As measured, ZnTe (cubic, F-43m) has an electronic permittivity of 7.3 (300 K) and a refractive index of 2.7 (at 10600 nm). Within r2SCAN and r2SCAN+rVV10, ZnTe (P63mc) is found to have an electronic permittivity of 7.78, an ionic permittivity of 2.44, a refractive index of 2.79, a birefringence of 0.005, a reflectance below the gap of 0.223 and an electronic polarisability of 9.30 Å³ per formula unit.
Cd2Mn3O8 (C2/m) was studied in r2SCAN+U and HSE06, where its electronic permittivity equals 5.57, its ionic permittivity equals 7.60, its refractive index equals 2.36, its birefringence equals 0.371, its reflectance below the gap equals 0.164 and its electronic polarisability equals 21.1 Å³ per formula unit.
Within r2SCAN and r2SCAN+rVV10, SnCa3Se4 (P4/mmm) is found to have an electronic permittivity of 10.9, an ionic permittivity of 91.0, a refractive index of 3.30, a birefringence of 1.042, a reflectance below the gap of 0.286 and an electronic polarisability of 38.3 Å³ per formula unit.
chromium(II,III) fluoride (C2/c) was studied in HSE06, where its electronic permittivity equals 2.47, its refractive index equals 1.57, its birefringence equals 0.036, its reflectance below the gap equals 0.049 and its electronic polarisability equals 7.02 Å³ per formula unit.
Within r²SCAN, alpha-HoSF is found to have an electronic permittivity of 5.36, an ionic permittivity of 9.97, a refractive index of 2.31, a birefringence of 0.290, a reflectance below the gap of 0.157 and an electronic polarisability of 6.71 Å³ per formula unit.
When ScNaSi2O6 (C2/c) is measured, the refractive index is 1.715 (at 589 nm, middle principal value, optical measurement). Within HSE06, ScNaSi2O6 (C2/c) is found to have an electronic permittivity of 2.84, a refractive index of 1.69, a birefringence of 0.023, a reflectance below the gap of 0.065 and an electronic polarisability of 10.3 Å³ per formula unit.
Within HSE06, double perovskite ReCdBa2O6 is found to have an electronic permittivity of 4.80, a refractive index of 2.19, a birefringence of 0.000, a reflectance below the gap of 0.139 and an electronic polarisability of 19.3 Å³ per formula unit.
Within r2SCAN+U and HSE06, KCo(HCO2)3 (P6322) is found to have an electronic permittivity of 2.27, an ionic permittivity of 3.54, a refractive index of 1.51, a birefringence of 0.069, a reflectance below the gap of 0.041 and an electronic polarisability of 12.9 Å³ per formula unit.
Ag2La2O2TeSe (P4mm) was studied in HSE06, where its electronic permittivity equals 6.67, its refractive index equals 2.58, its birefringence equals 0.073, its reflectance below the gap equals 0.195 and its electronic polarisability equals 26.5 Å³ per formula unit.
Within r2SCAN+U and HSE06, CrMnLaCaO6 (Pc) is found to have an electronic permittivity of 5.50, an ionic permittivity of 17.0, a refractive index of 2.34, a birefringence of 0.008, a reflectance below the gap of 0.162 and an electronic polarisability of 15.9 Å³ per formula unit.
Within HSE06, Sr2CoMoO6 (P-1) is found to have an electronic permittivity of 4.89, a refractive index of 2.21, a birefringence of 0.008, a reflectance below the gap of 0.142 and an electronic polarisability of 16.7 Å³ per formula unit.
Within HSE06, HfGaSbO6 (P42nm) is found to have an electronic permittivity of 3.95, a refractive index of 1.99, a birefringence of 0.105, a reflectance below the gap of 0.109 and an electronic polarisability of 12.1 Å³ per formula unit.